Calculated properties

Formula, Space group, System, measured, Theory, V/N [Å³ per atom]
trigonal Ag4Li2O3, #164, at 4 GPa, -, DFT (PBEsol), 11.9
rock-salt TlBr, Fm-3m, +2.4% uniaxial strain along [001], unstrained TlBr (Pm-3m): volume = 31.52 Å³/atom (diffraction), PET-OMAD-S (machine-learned potential), 35.9
ZnSe, P42/mnm, -, ZnSe (F-43m): volume = 22.55 Å³/atom (diffraction), PET-OMat-S (machine-learned potential), 24.9
orthorhombic Pt3Zn3Si2, #47, -, -, MACE-MPA-0 (machine-learned potential), 14.3
hexagonal Cu5Ni4Co, #187, at 10 GPa, -, PET-OMat-S (machine-learned potential), 10.7
monoclinic InScN2, #8, -, -, DFT (PBE), 15.3
tetragonal AlRuLa2O6, #123, -, -, CHGNet 0.3.0 (machine-learned potential), 11.9
rhombohedral InYN2, #166, -, -, LAK, 14.0
rocksalt HfN, #225, -, volume = 11.53 Å³/atom (diffraction), DFT (PBE), 11.8
monoclinic MoWSeTe3, #6, -1% biaxial strain in the (001) plane, -, PBE+D3(BJ), 23.3
trigonal TiZrHfN3, #156, -0.5% uniaxial strain along [0001], -, SevenNet-l3i5 (machine-learned potential), 11.2
InGaO3, R32, +2.4% biaxial strain in the (0001) plane, unstrained InGaO3 (P63/mmc): volume = 11.42 Å³/atom (diffraction), PET-OMat-S (machine-learned potential), 12.0